Simulation summary

[GGA-PBE] InNbO4 (space group Cmmm), +2.4% biaxial strain in the (010) plane: volume = 13.3 Å³ per atom [experiment: unstrained InNbO4 (P2/c): volume = 11.96 Å³/atom (diffraction)]
[GGA-PBEsol] orthorhombic Cs2CoSe2 (space group Ibam), under biaxial strain of -0.8% in the (100) plane (remark: not the ground state): volume = 33.2 Å³ per atom